Q: What does r2SCAN+D3(BJ) give for Lu2SeO5 (#39)?
A: The formation enthalpy is -2.8 eV per atom.

Task: estimate the r2SCAN+D3(BJ) result for SnBiSe3 (R-3) (+1.6% biaxial strain in the (0001) plane).
Answer: E_strain 3.759 meV atom⁻¹ and half-trace of the in-plane stress tensor (compression negative) 1.287 GPa

Task: estimate the DFT (LDA) result for Y5ScAl2O2 (#38).
Answer: mean density of states in a window of roughly ±0.2 eV centred on E_F 0.736 states/eV per atom

Q: What does SOGGA give for Ni3PdPt4Ga4 (Cm)?
A: The mean density of states in a window of roughly ±0.4 eV centred on E_F is 0.595 states/eV per atom.

Q: What does DFT-r2SCAN give for RbCN (#160)?
A: The mean atomic volume is 22 Å3/atom.

Task: estimate the MACE-MPA-0 (machine-learned potential) result for MnFe3PdNi3 (#44).
Answer: G_VRH 73.17 GPa, Young's modulus E in the Hill approximation 189.4 GPa, Voigt-Reuss-Hill Poisson ratio ν_VRH 0.294, polycrystalline longitudinal sound velocity 5.410 km s⁻¹, speed of sound (shear waves, polycrystal) 2.920 km s⁻¹ and Debye temperature from elastic constants 421.4 K

Task: estimate the DFT-PBEsol result for Cr3Rh13 (#38) (8 GPa) (remark: doubtful).
Answer: d_max from Rh to its first coordination shell 2.716 Å and (V − V_0)/V_0 -2.669 %

Q: What does WC give for Ba2BiI (R-3m) (remark: doubtful: it includes the strain energy of another functional's geometry)?
A: The formation enthalpy is -1.4 eV per atom.

Task: estimate the MACE-MPA-0+D3(BJ) (machine-learned potential) result for ordered MgSn0.5Si0.5N2 (#121).
Answer: lowest optical phonon frequency at Γ (imaginary shown as negative) 179.1 cm⁻¹

Q: What does optB88-vdW give for Sr4PbSeI2 (#10)?
A: The mean atomic volume is 38 Å3/atom.

Task: estimate the r2SCAN+D3(BJ) result for VMo3S7Se (#8).
Answer: mean atomic volume 18 Å3/atom

Task: estimate the r2SCAN+D3(BJ) result for ordered In0.75Ga0.25Te0.25Se0.5S0.25 (#6).
Answer: mean atomic volume 29 Å3/atom

Q: What does MACE-MPA-0 (machine-learned potential) give for LiBi4Ta3O14 (#15)?
A: The formation enthalpy is -2.3 eV per atom.

Task: estimate the DFT-HSE06 result for Ca3Al3Sn2VO14 (P321).
Answer: calculated lowest direct bandgap 3.301 eV

Task: estimate the LAK result for Ti6C5Se (C2/m) (remark: doubtful: it includes the strain energy of another functional's geometry).
Answer: formation enthalpy -0.8 eV per atom

Q: What does HISS give for Ru2Co3PtAl2 (#47)?
A: The mean density of states in a window of roughly ±0.2 eV centred on E_F is 0.542 states/eV per atom.

Task: estimate the HISS result for Sc5Cu4Al (#123) (uniaxially strained by +3% along [100]).
Answer: mean density of states in a window of roughly ±0.2 eV centred on E_F 0.497 states/eV per atom

Task: estimate the DFT-r2SCAN result for ordered In0.875Al0.125Sb (#25) (uniaxially strained by -3% along [001]) (remark: doubtful: the cells may differ in a second way, such as a distortion that only some of them made, so their differences needn't come from the stated change).
Answer: unit cell dimension a 5.943 Å, b-axis length 5.942 Å, ρ 6.794 g cm⁻³, ⟨d_NN⟩ 2.949 Å, minimum distance from In to its nearest neighbors 2.998 Å and d_max from In to its first coordination shell 3.949 Å

Q: What does CHGNet 0.3.0 (machine-learned potential) give for Cu2CrGeSe4 (I-42m) (-3% biaxial strain in the (001) plane)?
A: The E_strain is 3.119 meV atom⁻¹ and the half-trace of the in-plane stress tensor (compression negative) is -0.754 GPa.

Task: estimate the DFT (LDA) result for NiAg3 (#194).
Answer: mean density of states in a window of roughly ±0.2 eV centred on E_F 0.523 states/eV per atom

Task: estimate the DFT-r2SCAN result for ordered Mo0.5W0.5Pt2 (#12) (biaxial ε_∥ = +1.6%, (100) plane).
Answer: mean density of states in a window of roughly ±0.2 eV centred on E_F 0.561 states/eV per atom, E_strain 13.76 meV atom⁻¹ and half-trace of the in-plane stress tensor (compression negative) 8.721 GPa

Q: What does PET-MAD-S 1.6+D3(BJ) (machine-learned potential) give for BSeS (P-1)?
A: The mean atomic volume is 24 Å3/atom.

Task: estimate the GFN1-xTB (tight binding) result for Pt7Pd (#225).
Answer: mean atomic volume 17 Å3/atom

Task: estimate the MACE-MPA-0 (machine-learned potential) result for cubic K2ReCl6 (remark: not the ground state).
Answer: formation enthalpy -1.4 eV per atom
Experiment gives it a formation enthalpy of -1333 kJ/mol (solution thermochemistry).